{"compound": "In₃AlP₂Sb₂", "space_group": "P3m1, no. 156", "system": "biaxially strained by +1% in the (101̄0) plane", "method": "LDA", "spectral reflectance at 589 nm [%]": 42.47, "real refractive index (589 nm)": 4.402, "k at 589 nm": 1.193, "real refractive index (193 nm)": 0.849, "k at 193 nm": 2.233}
{"compound": "As2O3", "space_group": "P63mc", "system": "at 12 GPa", "method": "mBEEF", "median optical transition energy [eV]": 5.559}
{"compound": "Al₄Zr₂C₅ (aluminum zirconium carbide)", "space_group": "R3̄m, no. 166", "system": "biaxially strained by +0.75% in the (101̄0) plane", "method": "r²SCAN", "density of states within about 0.4 eV of the Fermi energy [states/eV per atom]": 0.152, "strain-induced change in total energy [meV/atom]": 1.717, "mean in-plane stress (negative in compression) [GPa]": 3.089}
{"compound": "EuPtAl2", "space_group": "R-3m", "method": "r²SCAN", "energy per atom referenced to the Cmcm structure [meV/atom]": 74.37, "Poisson's ratio from the Hill-averaged bulk and shear moduli": 0.246, "aggregate compressional wave velocity VP [km s⁻¹]": 4.121, "S-wave velocity of the polycrystalline material [km s⁻¹]": 2.393, "Debye temperature from elastic constants [K]": 283.4}
{"compound": "WMo₃SSe₇", "space_group": "P3m1, no. 156", "method": "LDA", "calculated Eg^dir [eV]": 0.793}
{"compound": "intermetallic FePdCu₂", "space_group": "I4̄m2, no. 119", "method": "PBEsol", "volume [Å³/atom]": 12.3}
{"compound": "bismuth chromite", "space_group": "R3c, no. 161", "method": "HSE06", "remark": "not the ground state", "maximum site-projected spin moment [μB]": 2.847, "experimental value": "BiCrO3 (monoclinic distorted perovskite, C2/c): ordered moment = 2.55 μB (powder, for Cr, neutron diffraction)"}
{"compound": "zinc diphosphide", "space_group": "Pna2₁, no. 33", "system": "10 GPa", "method": "r²SCAN", "electron effective mass m* [mₑ]": 0.45}
{"compound": "Zr2Ti2MoC4", "space_group": "Cm", "system": "-4.5% biaxial strain in the (001) plane", "method": "PBEsol", "density of states within about 0.2 eV of the Fermi energy [states/eV per atom]": 0.454, "strain-induced change in total energy [meV/atom]": 83.25, "mean in-plane stress (negative in compression) [GPa]": -25.60}
{"compound": "alpha-bismuth(III) selenide", "system": "uniaxially strained by -1% along [112̄0]", "method": "HSE06+D3", "calculated energy gap [eV]": 0.93, "experimental value": "unstrained Bi2Se3 (tetradymite, R-3m): band gap = 0.27 eV (298 K)"}
{"compound": "Cs₃K₃H₄F₂", "space_group": "C2, no. 5", "method": "HSE06", "ΔEf [eV/atom]": -1.03}
{"compound": "Ga₃AlBSb₅", "space_group": "R3m, no. 160", "system": "biaxially strained by +2% in the (0001) plane", "method": "LDA", "density of states within about 0.2 eV of the Fermi energy [states/eV per atom]": 0.047}
{"compound": "NaAlSiTe4", "space_group": "I-4", "method": "r²SCAN", "direction-averaged hole mass mh (harmonic mean) [mₑ]": 0.669}
{"compound": "intermetallic Ru₂FeAl", "space_group": "Fm3̄m, no. 225", "system": "biaxially strained by -0.8% in the (110) plane", "method": "HSE06", "remark": "not the ground state", "density of states within about 0.2 eV of the Fermi energy [states/eV per atom]": 0.535, "degree of spin polarisation around EF [%]": 69.47, "maximum site-projected spin moment [μB]": 3.376}
{"compound": "intermetallic Mn₈Ga", "space_group": "I4/mmm, no. 139", "method": "PBEsol", "ΔEf [eV/atom]": -0.03}
{"compound": "Ca₂Al₃GaSe₈ (calcium aluminum gallium selenide)", "space_group": "Pm, no. 6", "method": "MACE-MPA-0 (machine-learned potential)", "lowest zone-center optical phonon frequency (negative if imaginary) [cm-1]": 30.73}
{"compound": "Hf₃SiO", "space_group": "Cmcm, no. 63", "system": "shear strain of +2.25% between the [100] and [010] directions", "method": "r²SCAN", "calculated energy gap [eV]": 0.00}
{"compound": "USbBi", "space_group": "P4/nmm, no. 129", "system": "biaxially strained by +3.6% in the (001) plane, cell otherwise fixed", "method": "r²SCAN", "net magnetic moment μ [μ_B/atom]": 0.00}
{"compound": "Mg₂PtO₄ (magnesium platinum oxide)", "space_group": "Cmmm, no. 65", "method": "r²SCAN", "ΔEf [eV/atom]": -2.03}
{"compound": "Ge₃AsO₄F₃", "space_group": "R3, no. 146", "system": "8 GPa", "method": "PBEsol", "direction-averaged hole mass mh (harmonic mean) [mₑ]": 1.997}
{"compound": "Sc₂PbSb (scandium lead antimonide)", "space_group": "Cmcm, no. 63", "method": "HSE06", "lowest zone-center optical phonon frequency (negative if imaginary) [cm-1]": 33.88}
{"compound": "PNO₂F₆", "space_group": "C2/m, no. 12", "system": "2 GPa", "method": "HSE06+D3", "unit-cell edge length a [Å]": 8.462, "cell length b [Å]": 5.544, "lattice constant c [Å]": 4.787, "crystallographic density Dx [g/cc]": 2.825, "average nearest-neighbor distance [Å]": 1.463, "shortest O–neighbor distance in the first coordination shell [Å]": 1.122}
{"compound": "Ga₃B₄N₄P₃", "space_group": "R3m, no. 160", "method": "r2SCAN+rVV10", "density of states within about 0.4 eV of the Fermi energy [states/eV per atom]": 0.092}
{"compound": "SrPbGe2O6", "space_group": "Fm-3m", "system": "-1.5% uniaxial strain along [111]", "method": "vdW-DF3-opt2", "volume [Å³/atom]": 11.2}
{"compound": "intermetallic Au₂CuSn₄", "space_group": "C2/m, no. 12", "system": "1 GPa", "method": "WC", "density of states within about 0.2 eV of the Fermi energy [states/eV per atom]": 0.331}
{"compound": "Ca₂Ni₃PdGe₂P₂", "space_group": "C2, no. 5", "system": "at the lattice parameters of Ca₂PdRh₃Ge₂P₂", "method": "r²SCAN", "average nearest-neighbor distance [Å]": 2.472, "mean distance d_avg of the 4 nearest atoms from the Ni site [Å]": 2.352}
{"compound": "rutile germania", "system": "uniaxially strained by +1% along [100]", "method": "PET-OMat-S (machine-learned potential)", "strain-induced change in total energy [meV/atom]": 0.448, "uniaxial stress σ (positive in tension) [GPa]": 1.715}
{"compound": "CrPd12", "space_group": "Im-3", "method": "SevenNet-l3i5 (machine-learned potential)", "remark": "not the ground state", "volume [Å³/atom]": 15.7}
{"compound": "CaIn₂GeO₆", "space_group": "R3̄, no. 148", "method": "PBEsol", "lowest zone-center optical phonon frequency (negative if imaginary) [cm-1]": 121.7, "average electronic part of the relative permittivity": 3.915, "directionally averaged long-wavelength refractive index": 1.979, "signed birefringence (nε − nω)": -0.237}
{"compound": "C₆H₆Cl₆FeO₉Ru₂", "space_group": "P1̄, no. 2", "method": "HSE06", "maximum site-projected spin moment [μB]": 3.556}
{"compound": "intermetallic FeCoNi₄", "space_group": "C2/m, no. 12", "method": "EAM (force field)", "lowest zone-center optical phonon frequency (negative if imaginary) [cm-1]": 158.6}
{"compound": "C₆H₁₀N₂O₄", "space_group": "Ibam, no. 72", "system": "2 GPa", "method": "rVV10", "direction-averaged hole mass mh (harmonic mean) [mₑ]": 4.074}